DFT results

* Cs5P5Se12 (P-4): GGA-PBEsol lattice constant a 13.875 Å, lattice constant c 7.472 Å [measured: a = 13.968, c = 7.546 Å (292 K, diffraction)]
* orthorhombic palladium monogermanide: BEEF-vdW lattice constant a 5.939 Å, lattice constant b 3.555 Å, lattice constant c 6.434 Å [measured: a = 5.782, b = 3.481, c = 6.259 Å (diffraction, on the paper's own axes)]
* Ni3Ti-type TiPd3: PBE0 formation energy -0.76 eV per atom [measured: formation enthalpy -260 kJ/mol]
* L21 Ni2TiGa, on the r2SCAN structure: RPA (remark: from hcp Ti) formation energy -0.55 eV per atom [measured: formation enthalpy -0.4405 eV/atom (298 K, direct reaction calorimetry)]
* tetragonal Na3SbS4 (P-421c): r2SCAN0 (remark: the highest polar mode's) TO phonon at Γ 412 cm⁻¹
* hcp cobalt: HSEsol lattice constant a 2.434 Å, lattice constant c 4.085 Å [measured: a = 2.507, c = 4.069 Å (hexagonal)]
* orthorhombic perovskite samarium orthoferrite: r2SCAN+D4 volume 11.5 Å³ per atom [measured: volume 11.63 Å³/atom (diffraction)]
* rutile iron(II) fluoride: PBE+D3 (remark: D3 may have made this false) lattice constant a 4.686 Å, lattice constant c 3.345 Å [measured: a = 4.7 Å (tP6)]
* δ-aluminum oxyhydroxide (Pmn21): GGA-PBEsol bulk modulus 177 GPa [measured: bulk modulus 152 GPa (powder, static compression)]
* pyrochlore La2Hf2O7 (Fd-3m): r2SCAN+rVV10 cohesive energy 7.70 eV per atom
* rutile chromium dioxide (P42/mnm): r2SCANh Debye temperature 804 K
* monoclinic tungsten dioxide: HSE06, corrected for spin-orbit coupling theoretical band gap 0.00 eV
* thiospinel zinc thiochromite: GGA-PBEsol lattice constant a 9.849 Å [measured: a = 9.92 Å (spinel)]
* cubic cesium tin chloride: r2SCANh volume 34.5 Å³ per atom [measured: volume 33.35 Å³/atom (diffraction)]
* RbBa2P5O15 (Pc): vdW-DF2 volume 15.9 Å³ per atom [measured: volume 14.94 Å³/atom (173 K, diffraction)]
* hexagonal Sc3In (P63/mmc): r2SCAN+D4 volume 22.9 Å³ per atom [measured: volume 23.13 Å³/atom (diffraction)]
* yttrium iron garnet (YIG): LDA formation energy -2.39 eV per atom [measured: formation enthalpy -4980 kJ/mol (cubic garnet, powder, 298 K, oxide melt drop solution calorimetry)]
* antifluorite lithium sulfide (Fm-3m): PBE+D3 formation energy -1.45 eV per atom [measured: formation enthalpy -446 kJ/mol (298 K)]
* cerium phosphate (P21/c): r²SCAN net magnetic moment 0.17 μB per atom
* Co2FeSi (Fm-3m): r²SCAN lattice constant a 5.604 Å [measured: a = 5.64 Å (bulk)]
* Ag8SnSe6 (Pmn21): revPBE+D3 (remark: it relaxed far from the starting structure) volume 21.7 Å³ per atom [measured: volume 22.80 Å³/atom (diffraction)]
* lanthanum phosphate (P21/c), on the r2SCAN structure: r2SCAN0 theoretical band gap 8.69 eV [measured: band gap 8.7 eV]
* KInSe2 (C2/c): r2SCANh formation energy -1.15 eV per atom
* zircon-type dysprosium vanadate: GGA-PBEsol formation energy -3.10 eV per atom
* LiSrBO3 (P21/c), on the r2SCAN structure: G₀W₀@r2SCAN theoretical band gap 7.52 eV [measured: LiSrBO3 (P21/c): optical gap 5.81 eV (powder, sol-gel phosphor host, Gd-doped samples studied, diffuse reflectance)]
* witherite (barium carbonate) (Pnma): vdW-DF-cx volume 14.9 Å³ per atom [measured: volume 15.19 Å³/atom (diffraction)]
* Pd(IO3)2 (Pbca): vdW-DF-cx theoretical least direct gap 1.17 eV
* rhombohedral perovskite lanthanum aluminate: PBE0 lattice constant a 5.360 Å, lattice constant c 13.072 Å [measured: a = 3.793 Å (perovskite, pseudocubic perovskite cell)]
* orthorhombic beryllium silicon nitride (Pna21): vdW-DF3-opt2 formation energy -1.39 eV per atom
* neodymium hexaboride (Pm-3m), on the r2SCAN structure: HISS (remark: 4f levels left out) theoretical band gap 0.00 eV
* rock-salt sodium fluoride: rev-vdW-DF2 volume 12.6 Å³ per atom [measured: volume 12.44 Å³/atom (303 K, diffraction)]
* Ba3ThSe7 (Imm2): r2SCAN0 formation energy -2.04 eV per atom